Computed values

[PW91] simple cubic Sb: average volume per atom = 30.9 Å^3/atom [experimental value: volume 31.55 Å³/atom (diffraction)]
[DFT (PBE)] MnGaTe2I (P2/m): max. atomic spin moment m_s = 4.446 μB
[r2SCAN meta-GGA] ordered W0.25Mo0.75S2, two-dimensional crystal, +4.5% uniaxial strain along the shortest lattice vector: m_e* = 0.38 m₀
[PET-OMat-S (machine-learned potential)] ordered Zr0.8Ti0.2N (C2/m) (remark: without LO-TO splitting): maximum zone-center phonon frequency (no LO-TO splitting) = 521 cm⁻¹
[DFT (PBEsol)] C4 Si3 W1 (P3m1): calculated band-gap energy = 0.00 eV
[r2SCAN+D3(BJ)] Ti2HfCN2 (I4/mmm): DOS within ~0.2 eV of E_F = 0.359 states/eV per atom
[PET-OMAD-S (machine-learned potential)] Al2 B1 P3 (P3m1): average volume per atom = 17.4 Å^3/atom
[PBE+D3(BJ)] alpha-cristobalite GeO2, (110) biaxial strain, ε = +1.6%: calculated minimum vertical band gap = 3.140 eV [experimental value: unstrained GeO2 (rutile, P42/mnm): band gap 4.68 eV (10 K, optical absorption)]
[rev-vdW-DF2] BaSnO2 (P4mm): bulk modulus B_0 = 60 GPa
[DFT (PBE)] Nb2 O8 Ti1 V1 (C2/m), under +3% shear between [010] and [001]: mean NN distance = 2.000 Å, distance from niobium to the closest atom in its first coordination shell = 2.003 Å, longest Nb bond length in the first coordination shell = 2.032 Å
[LAK] N3 Nb2 Si1 (P-3m1), -3.6% (0001) biaxial strain, out-of-plane dimension fixed: DOS within ~0.4 eV of E_F = 0.272 states/eV per atom
[DFT (PBE)] WMoO6 (P4mm): lowest zone-centre optic mode frequency (negative when imaginary) = -209.9 cm⁻¹
[GFN1-xTB (tight binding)] C1 Ge2 Si1 (Cm), uniaxially strained by +4.5% along [001]: average volume per atom = 17.6 Å^3/atom
[DFT (PBEsol)] Se2 Sn1, two-dimensional crystal: mean NN distance = 2.710 Å, out-of-plane distance between the outermost atoms = 3.180 Å, unit-cell parameter a = 3.801 Å, average Sn-site bond length (6 nearest neighbors) = 2.710 Å
[PET-MAD-S 1.6 (machine-learned potential)] As5 B2 Ga2 In1 (I-4m2): Hill-averaged shear modulus G_H = 52.81 GPa, E_Hill = 130.5 GPa, second-order elastic constant C11 = 153.3 GPa, second-order elastic constant C12 = 33.96 GPa, second-order elastic constant C13 = 53.31 GPa, second-order elastic constant C33 = 153.6 GPa
[MACE-MPA-0 (machine-learned potential)] ordered NaTa0.5Nb0.5O3 (P4/mmm): average volume per atom = 12.8 Å^3/atom
[DFT (PBEsol)] ordered Sn0.75Ge0.25O2 (I-42m), (001) biaxial strain, ε = +2.4%: calculated minimum vertical band gap = 0.725 eV
[DFT (PBEsol)] F6 Nb1 Zr1 (Fm-3m), (001) biaxial strain, ε = -3%: average volume per atom = 16.5 Å^3/atom
[PET-MAD-S 1.6 (machine-learned potential)] YGa2N3 (P-3m1): Hill-averaged shear modulus G_H = 95.13 GPa, E_Hill = 247.9 GPa, second-order elastic constant C11 = 380.7 GPa, second-order elastic constant C12 = 156.4 GPa, second-order elastic constant C13 = 94.50 GPa, second-order elastic constant C33 = 433.1 GPa
[SevenNet-0 (machine-learned potential)] Ni2 Ru1 Si6 (P-3m1): average volume per atom = 14.0 Å^3/atom
[PET-MAD-S 1.6 (machine-learned potential)] ordered Sc0.625Al0.375N (P3m1): formation energy per atom = -1.75 eV/atom
[Stillinger-Weber (force field)] Hg2 S1 Te2 Zn1 (P3m1) (remark: without LO-TO splitting): maximum zone-center phonon frequency (no LO-TO splitting) = 391 cm⁻¹
[DFT (PBE)] Li2HfWO6 (R3), -3% uniaxial strain along [0001]: unit-cell parameter a = 5.256 Å, c-axis length = 13.52 Å, ρ = 7.271 g/cm3, mean NN distance = 1.962 Å, distance from lithium to the closest atom in its first coordination shell = 2.013 Å, longest Li bond length in the first coordination shell = 2.258 Å
[SevenNet-l3i5 (machine-learned potential)] ordered K0.5Na0.5BiHf2O6 (Pmm2): average volume per atom = 14.3 Å^3/atom